ZrFe4Au in F-43m, -1.5% biaxial strain in the (001) plane, other dimensions held by GGA-PBEsol => calculated E_g 0.00 eV
Sc2InAl2N5 in R3m by GGA-PBEsol => hole effective mass (harmonic mean over directions) 0.623 m0, Voigt–Reuss–Hill shear modulus 141.8 GPa, Young's modulus E in the Hill approximation 350.2 GPa, C11 425.4 GPa, C12 134.4 GPa
rocksalt yttrium mononitride in Fm-3m, +1.5% uniaxial strain along [001] by GW (G₀W₀@HSE06) => calculated E_g 1.13 eV [measured: unstrained YN (Fm-3m): band gap = 1.5 eV]
CsNaAg2Te2 in P-3m1 by GGA-PBEsol (remark: without LO-TO splitting) => maximum zone-center phonon frequency (no LO-TO splitting) 156 cm⁻¹
rhombohedral indium(II) selenide by PET-OMAD-S+D3(BJ) (machine-learned potential) (remark: without LO-TO splitting) => maximum zone-center phonon frequency (no LO-TO splitting) 227 cm⁻¹ [measured: highest zone-centre phonon = 227 cm⁻¹ (gamma (layered), Raman)]
InAl3P2Sb2 in P-4m2 by HSE => calculated E_g (direct) 1.734 eV, hole effective mass (harmonic mean over directions) 0.234 m0, Voigt–Reuss–Hill shear modulus 36.95 GPa, Young's modulus E in the Hill approximation 93.46 GPa, C11 123.2 GPa, C12 27.01 GPa
In4Al2PSb5 in P3m1 by mBEEF => volume 31.5 Å3/atom
Ag2ZnPbSe4 in I-42m, at 3 GPa by HSE => electronic density of states near the Fermi level (within about 0.2 eV) 0.024 states/eV per atom
LiBeN in P21/c by GGA-PBEsol => volume 8.4 Å3/atom [measured: volume = 8.58 Å³/atom (diffraction)]
BiN2F5 in Immm, +2.4% shear strain between [010] and [100] by GW (G₀W₀@HSE06) => calculated E_g (direct) 7.153 eV
LiCaScF6 in P-6 by GGA-PBEsol => C33 160.3 GPa, C44 53.88 GPa, ν_VRH 0.304, speed of sound (longitudinal, polycrystalline) 6.486 km s⁻¹, polycrystalline transverse sound velocity 3.439 km s⁻¹, θ_D from the mean sound velocity 521.0 K
Na2ScGaS4 in I-4 by PET-OMAD-S (machine-learned potential) => bulk modulus B 28 GPa